Simulation summary

Crystal; Space group; System; measured; Method; Remark; Result
Co3As; Pm-3n; -; -; MS-PBEl; -; "density of states within about 0.2 eV of the Fermi level 0.713 states/eV per atom; spin polarisation near the Fermi level -69.04 %; largest spin moment on one atom 1.602 μB"
As2S2Se; R3m; under biaxial strain of -1% in the (0001) plane; -; LAK; -; electron effective mass 0.20 electron masses
IrCo4Pt2; R3m; -; -; MACE-MPA-0 (machine-learned potential); -; bulk modulus 243 GPa
LaSeO; Cmce; -; -; TASK; doubtful; hole mass (harmonic mean over directions) 0.583 m_e
AgIn3P2Te2; P-4m2; -; -; PBEsol+D3(BJ); -; volume 28 Å³ per atom
ScBi2Te4; R-3m; -; -; BEEF-vdW; -; density of states within about 0.2 eV of the Fermi level 0.666 states/eV per atom
Ni2Ru2Al5Si3; Fmm2; -; -; DFT-PBEsol; -; formation energy -0.4 eV per atom
calcite-type manganese carbonate; -; ε_[0001] = -2%, uniaxial; "unstrained MnCO3 (calcite structure, R-3c): a = 4.776, c = 15.69 Å (powder, 300 K, energy-dispersive XRD); unstrained MnCO3 (hexagonal, R-3c): density 3.7 g/cm³ (298 K)"; DFT-r2SCAN; -; "lattice constant a 4.799 Å; lattice constant c 15.20 Å; density 3.777 g/cm³; mean distance to the nearest neighbour 1.469 Å; shortest distance from O to its first shell of neighbours 1.291 Å; longest distance from O to its first shell of neighbours 1.291 Å"